PBEsol run on MgZnO2 (space group P3m1), P3m1 order with 50% unlike pairs (remark: doubtful: it includes the strain energy of another functional's geometry) finished: energy relative to the P3m1 ordering with 33% unlike pairs = -3.217 meV atom⁻¹
PBEsol run on Ta5NbN6 (space group R3), at 6 GPa finished: volume per atom = 12.5 Å³/atom
RPBE+D3 run on In3Cu5O4 (space group C2/m, No. 12), at 5 GPa finished: density of states within about 0.4 eV of the Fermi energy = 0.146 states/eV per atom
HSE06@PBE run on RbInS2 (space group I4/mcm, No. 140) finished: computed E_gap = 3.16 eV
MACE-MPA-0 (machine-learned potential) run on Pd3CoSe2Te2 (space group P3m1, No. 156) finished: heat of formation = -0.26 eV atom⁻¹
PET-OMat-S+D3(BJ) (machine-learned potential) run on PbHgS2 (space group P3m1) finished: heat of formation = -0.20 eV atom⁻¹
PBEsol run on Pb2BiTaO6 (space group Amm2) finished: directionally averaged hole effective mass (harmonic mean) = 0.593 m₀
PBEsol run on MoGeSi (space group I4mm, No. 107), +2.4% biaxial strain in the (001) plane finished: volume per atom = 14.6 Å³/atom
PET-OMat-S (machine-learned potential) run on hcp Sc (space group P63/mmc, No. 194) finished: bulk modulus K = 50 GPa [measured: bulk modulus 56 GPa (polycrystal, 298 K)]
PBEsol run on GeSe, two-dimensional structure, +2% biaxial strain in its plane finished: energy relative to the unstrained structure = 6.327 meV atom⁻¹, mean normal membrane stress (tension positive) = 1.251 N/m
PBE run on HfSnO4 (space group Cmmm, No. 65) finished: crystallographic density Dx = 7.861 g/cm3, mean nearest-neighbour distance = 2.093 Å, lattice parameter a = 6.853 Å, b lattice parameter = 6.903 Å, c lattice constant = 3.226 Å, mean bond length between the Hf site and its 6 nearest neighbours = 2.101 Å
PBEsol run on Pb3Ge13 (space group P3m1, No. 156) finished: density of states within about 0.4 eV of the Fermi energy = 0.184 states/eV per atom
PBEsol run on Pb2TiSnO6 (space group Pmm2, No. 25) finished: crystallographic density Dx = 8.534 g/cm3, mean nearest-neighbour distance = 2.047 Å, lattice parameter a = 3.998 Å, b lattice parameter = 7.930 Å, c lattice constant = 4.154 Å, mean bond length between the Pb site and its 12 nearest neighbours = 2.880 Å
PBE run on PtZnSi2 (space group P-3m1) finished: electronic density of states at the Fermi level N(EF) = 0.437 states/eV per atom, ⟨vF⟩ = 7.199 10⁵ m/s
PBEsol run on zinc blende Si0.5Ge0.5 finished: bulk modulus K = 81 GPa
PBEsol run on CuF2 (space group P42/mnm) finished: volume per atom = 11.3 Å³/atom [measured: CuF2 (P21/c): volume 11.57 Å³/atom (diffraction)]
LDA+SOC run on rammelsbergite (NiAs2), -1.6% biaxial strain in the (001) plane finished: density of states within about 0.2 eV of the Fermi energy = 0.378 states/eV per atom
LDA run on Au2In (space group P63/mmc, No. 194) finished: density of states within about 0.2 eV of the Fermi energy = 0.304 states/eV per atom
PBE+U run on Mn4Co3AgO12 (space group R-3, No. 148) finished: net spin moment = 1.00 μ_B/atom
MACE-MPA-0 (machine-learned potential) run on W2MoO9 (space group Cmmm, No. 65), -0.8% biaxial strain in the (100) plane finished: energy relative to the unstrained structure = 2.682 meV atom⁻¹, average in-plane stress (tensile positive) = -3.482 GPa
PBE+D3(BJ) run on wurtzite HgSe (remark: doubtful) finished: Hill-averaged shear modulus GH = 11.17 GPa, isotropic Young's modulus in the Voigt–Reuss–Hill (VRH) scheme = 31.09 GPa, elastic stiffness coefficient c11 = 63.22 GPa, elastic stiffness coefficient c12 = 44.59 GPa, elastic stiffness coefficient c13 = 34.64 GPa, elastic stiffness coefficient c33 = 76.98 GPa [measured: HgSe (F-43m): shear modulus 14.8 GPa (isotropic average of measured elastic constants)]
PBEsol run on Al2GaBNP3 (space group Amm2, No. 38) finished: lattice parameter a = 3.476 Å, b lattice parameter = 7.090 Å, c lattice constant = 10.08 Å, crystallographic density Dx = 3.227 g/cm3, mean nearest-neighbour distance = 1.962 Å
r²SCAN+rVV10 run on ordered W0.5Mo0.5Se0.25Te1.75 (space group Pm, No. 6), +2.25% shear strain between [010] and [001] finished: mean nearest-neighbour distance = 2.713 Å, d_min(Se–first shell) = 2.632 Å, maximum first-shell bond length around selenium = 2.721 Å
PBE run on hcp Cd finished: bulk modulus K = 40 GPa [measured: bulk modulus 46.7 GPa (hcp)]